{"compound": "InGaAl3Sb5", "space_group": "No. 8", "method": "r²SCAN", "hole mass (harmonic mean over directions) [m_e]": 0.159}
{"compound": "In2CoSn", "space_group": "No. 216", "method": "SCAN", "remark": "doubtful: it includes the strain energy of another functional's geometry", "energy of formation [eV/atom]": 0.60}
{"compound": "FeNbF6", "space_group": "No. 225", "system": "alternating spin-up and spin-down (111) planes", "method": "GGA-PBEsol", "density of states within about 0.4 eV of the Fermi level [states/eV per atom]": 0.752, "largest spin moment on one atom [μB]": 3.417, "energy relative to the ferromagnetic start [meV per Fe atom]": 123.3}
{"compound": "Mn2IrCo2PdGa2", "space_group": "No. 115", "system": "-1.2% isotropic strain within the (001) plane", "method": "r²SCAN", "net moment [μB/atom]": 1.19}
{"compound": "TaCoNi2", "space_group": "No. 123", "method": "r²SCAN", "density of states within about 0.2 eV of the Fermi level [states/eV per atom]": 0.185, "mean Fermi velocity [10⁵ m/s]": 3.519, "shear modulus (Hill average) [GPa]": 126.1, "Young's modulus (Hill average) [GPa]": 324.2, "elastic constant C11 [GPa]": 373.3, "elastic constant C12 [GPa]": 203.7}
{"compound": "GdOH", "space_group": "No. 166", "method": "r²SCAN", "mean electron mass [m_e]": 0.71}
{"compound": "MgIn2SiSn2", "space_group": "No. 72", "method": "SOGGA11", "remark": "doubtful: it includes the strain energy of another functional's geometry", "energy of formation [eV/atom]": 0.01}
{"compound": "Co3AgCu4", "space_group": "Pmm2", "method": "HSE06", "net moment [μB/atom]": 0.75}
{"compound": "PbRh2S6", "space_group": "No. 162", "method": "r²SCAN", "volume [Å³/atom]": 19.4}
{"compound": "C2N4O4S3", "space_group": "No. 15", "method": "HSE06+D3(BJ)", "calculated smallest direct gap [eV]": 2.640, "hole mass (harmonic mean over directions) [m_e]": 2.774}
{"compound": "Mn2Fe2Pt3", "space_group": "No. 44", "method": "MACE-MPA-0 (machine-learned potential)", "bulk modulus [GPa]": 128}
{"compound": "Ti4FeRh", "space_group": "No. 123", "system": "uniaxially strained by -1.5% along [110]", "method": "MS-PBEl", "calculated band gap [eV]": 0.00}
{"compound": "Ti3V3MoFe", "space_group": "R-3", "method": "r²SCAN", "volume [Å³/atom]": 14.4}
{"compound": "In3Al4AsBi6", "space_group": "No. 160", "method": "PET-OMat-S+D3(BJ) (machine-learned potential)", "volume [Å³/atom]": 33.4}
{"compound": "Ga2AlB2As5", "space_group": "No. 8", "system": "+1% isotropic strain within the (010) plane", "method": "MACE-MPA-0 (machine-learned potential)", "volume [Å³/atom]": 19.7}
{"compound": "RuAg2Cu3", "space_group": "P3m1", "method": "vdW-DF-C09", "remark": "doubtful", "largest spin moment on one atom [μB]": 0.364}
{"compound": "PtCuO2", "space_group": "No. 166", "method": "r²SCAN", "remark": "doubtful", "mean Fermi velocity [10⁵ m/s]": 3.337}
{"compound": "TaNbIr6", "space_group": "No. 187", "method": "optB88-vdW", "density of states within about 0.2 eV of the Fermi level [states/eV per atom]": 0.366}
{"compound": "TiZrSnS6", "space_group": "No. 148", "system": "ordered R-3 structure with 100% unlike-atom pairs", "method": "r2SCAN+rVV10", "mean electron mass [m_e]": 0.76}
{"compound": "Al2S3", "space_group": "No. 44", "method": "HSE06", "calculated smallest direct gap [eV]": 3.091, "hole mass (harmonic mean over directions) [m_e]": 1.068, "measured": "Al2S3 (P61): band gap = 4.1 eV"}
{"compound": "Au2AlInO4", "space_group": "R-3m", "system": "on the lattice of Au2AlGaO4", "method": "PET-OMat-S (machine-learned potential)", "shear modulus (Hill average) [GPa]": 41.57, "Young's modulus (Hill average) [GPa]": 117.0, "elastic constant C11 [GPa]": 274.1, "elastic constant C12 [GPa]": 132.8, "elastic constant C13 [GPa]": 155.6, "elastic constant C33 [GPa]": 533.2}
{"compound": "CoIn6", "space_group": "No. 123", "method": "PBEsol+DMFT", "largest lasting moment of a d shell in the paramagnet [μB]": 0.328, "largest instantaneous moment of a d shell [μB]": 1.428, "mass enhancement of the quasiparticles": 1.293}
{"compound": "stannite Cu2ZnGeS4", "space_group": "No. 121", "system": "uniaxially strained by +3% along [001]", "method": "PET-OMat-S (machine-learned potential)", "volume [Å³/atom]": 19.2}
{"compound": "SC16 GaAs", "system": "+2.4% isotropic strain within the (001) plane", "method": "GFN1-xTB (tight binding)", "volume [Å³/atom]": 22.8, "measured": "unstrained GaAs (F-43m): volume = 22.59 Å³/atom (diffraction)"}
{"compound": "Ba2BiI", "space_group": "No. 123", "method": "TM", "energy of formation [eV/atom]": -1.40}
{"compound": "La2Co2SiGeP2", "space_group": "P21/m", "system": "spins ferromagnetic", "method": "LDA", "net moment [μB/atom]": 0.00}
{"compound": "Tl2RhF6", "space_group": "No. 225", "system": "uniaxially strained by -2% along [110]", "method": "GGA-PBEsol", "net moment [μB/atom]": 0.11}
{"compound": "LaGe", "space_group": "No. 194", "system": "initialized in the wurtzite phase", "method": "GGA-PBEsol", "volume [Å³/atom]": 36.1, "measured": "LaGe (Cmcm): volume = 26.46 Å³/atom (diffraction)"}
{"compound": "K2CuAgHf2O6", "space_group": "No. 38", "method": "SCAN", "calculated smallest direct gap [eV]": 2.468}
{"compound": "Fe4CoBi4", "space_group": "No. 87", "method": "PBEsol+DMFT", "largest lasting moment of a d shell in the paramagnet [μB]": 1.982, "largest instantaneous moment of a d shell [μB]": 2.440, "mass enhancement of the quasiparticles": 4.108}
{"compound": "ScRhGe", "space_group": "P-62m", "method": "r²SCAN", "volume [Å³/atom]": 16.4}
{"compound": "icosahedral boron arsenide (B6As)", "system": "sheared by +0.75% between the [0001] and [11-20] axes", "method": "GGA-PBEsol", "lowest optical phonon at the zone centre (negative if imaginary) [cm⁻¹]": 222.9, "mean electronic relative permittivity": 7.752, "long-wavelength refractive index (mean over directions)": 2.784}